DFT results

Formula	Symmetry	experiment	Theory	Average volume per atom [Å³ per atom]
Sr5In3	I4/mcm, no. 140	volume = 39.25 Å³/atom (diffraction)	revTPSS	38.9